GGA-PBEsol run on Sr₄AgCu₃ in Pmm2, #25, -0.5% [100] uniaxial strain finished: average volume per atom = 27.9 Å^3/atom
r²SCAN run on HfTi3Co2Au2 in Cm, at 10 GPa finished: maximum distance from Au to its first-shell neighbors = 2.813 Å, relative volume change = -5.738 %
r²SCAN run on AgCd₂InSe₄ in Cm, #8 finished: average volume per atom = 28.5 Å^3/atom
PET-MAD-S 1.6+D3(BJ) (machine-learned potential) run on GeCl₃F₃Si in C2/m, #12, pressure: 3 GPa finished: average volume per atom = 19.4 Å^3/atom
HSE run on YPtSn in F-43m, #216 finished: computed band gap = 0.00 eV
PET-MAD-S 1.6 (machine-learned potential) run on CdZn₅Se₂Te₄ in P3m1, #156 (remark: without LO-TO splitting) finished: highest optical phonon frequency at Γ = 226 cm⁻¹
GGA-PBEsol run on SrNi₂P₂ in I4/mmm, #139, biaxially strained by +2.4% in the (110) plane finished: computed band gap = 0.00 eV; vs measured: unstrained SrNi2P2 (Immm): band gap = 0 eV (a metal, no gap)
MS-PBEl run on Sc2FeAl4Ga2 in I4/mmm finished: electronic DOS in a window of about ±0.2 eV centered on the Fermi energy = 0.508 states/eV per atom
LDA run on TiPt₃Al₅ in Imm2, #44 (remark: doubtful: it includes the strain energy of another functional's geometry) finished: E_f = -0.82 eV/atom
r²SCAN run on GaBiSe₄ in Cmmm, #65 finished: electronic DOS in a window of about ±0.2 eV centered on the Fermi energy = 0.810 states/eV per atom
r²SCAN run on AuAgPd₆In₄ in P3m1, #156, with the lattice vectors of AuAgCu₆In₄ finished: power reflection coefficient at 589 nm = 63.52 %, index of refraction at 589 nm = 1.539, extinction coefficient κ (λ = 589 nm) = 3.229, index of refraction at 193 nm = 1.562, extinction coefficient κ (λ = 193 nm) = 1.611
r²SCAN run on Ba₂SrFe₃O₉ in P-3m1, #164, +0.75% [11-20]/[1-100] shear strain finished: magnetization M = 0.80 μB per atom
GGA-PBEsol run on GaAl4B3Sb8 in Cm finished: E_f = 0.23 eV/atom
OFR2 run on Lu₄BiSbS₄ in P4/mmm, #123 (remark: doubtful) finished: electronic DOS in a window of about ±0.2 eV centered on the Fermi energy = 0.560 states/eV per atom
HSE run on HgZn4SeTe4 in Cm, at 4.5 GPa finished: average volume per atom = 26.7 Å^3/atom
HSE run on Cu₂CdSnS₂Se₂ in Amm2, #38 finished: computed band gap = 0.99 eV